Simulation summary

SnSSe in C2/m, freestanding sheet, 1-layer | HSE06@PBE | calculated bandgap 1.61 eV; vs lab value: SnSSe (alloy, P-3m1): band gap = 1.59 eV (nanostructure, diffuse reflectance)
CdZnCl2Br2 in Cm | r2SCAN+D3(BJ) | calculated bandgap 3.75 eV
ZrNb3C2N2 in P3m1, (11-20) surface, 4.6 Å film | DFT-r2SCAN | calculated bandgap 0.00 eV
Ga2AlPAs2 (100) in I-4m2, film thickness 7.9 Å | DFT-PBEsol | calculated bandgap 0.99 eV
clausthalite (PbSe) | AM05 | calculated bandgap 0.40 eV; vs lab value: band gap = 0.27 eV (halite)
Al in Fm-3m, (110) surface, 12.8 Å film | rSCAN | calculated bandgap 0.00 eV; vs lab value: bulk Al (Fm-3m): band gap = 0 eV (a metal, no gap)
rutile TiO2 (001) in P42/mnm, film thickness 7.3 Å | DFT-HSE06 | calculated bandgap 3.16 eV; vs lab value: bulk TiO2 (rutile, P42/mnm): band gap = 3.1 eV
SrPbMgMoO6 in I-4 | DFT-HSE06 | calculated bandgap 3.08 eV
AgAl3 in C2/m | DFT-PBE | calculated bandgap 0.00 eV
K2AgAs in Cmcm | DFT (LDA) | calculated bandgap 1.11 eV
FeCo2 (0001) in P-3m1, film thickness 6.2 Å | DFT-PBEsol | calculated bandgap 0.00 eV
ZB InP | HSE06@PBE | calculated bandgap 1.33 eV; vs lab value: band gap = 1.42 eV